DFT results

compound; symmetry; case; method; remark; calculated smallest valence-to-conduction band gap at the same k-point [eV]; experiment
MgY₂Te₄; C2/m; (010) slab, 4.3 Å film; HSE06; -; 2.921; -
ordered Zr₀.₅Ti₀.₅O₂; P4̄2₁m; (100) slab, 4.7 Å film; LDA+U; -; 3.697; bulk Zr0.5Ti0.5O2 (alloy, Pbcn): band gap 3.65 eV (diffuse reflectance at room temperature)
LiZrRhSn; F4̄3m; -; HISS+SOC; -; 2.337; -
MgCd₂S₂Se; Imm2; (100) slab, 4.1 Å film; HISS; -; 3.753; -
PbSnS2; P21/c; sheet, 2 layers; r2SCAN+rVV10; -; 1.719; -
pyrite-type SiN₂; -; -; rSCAN; -; 6.354; -
SrAu₂SnS₄; I222; (010) slab, 11.4 Å film; HSE06; -; 2.226; -
PbSnSe₂; P4/nmm; -; HSE06; doubtful: the k-points may have missed a band edge, or a crossing of bands; 0.167; -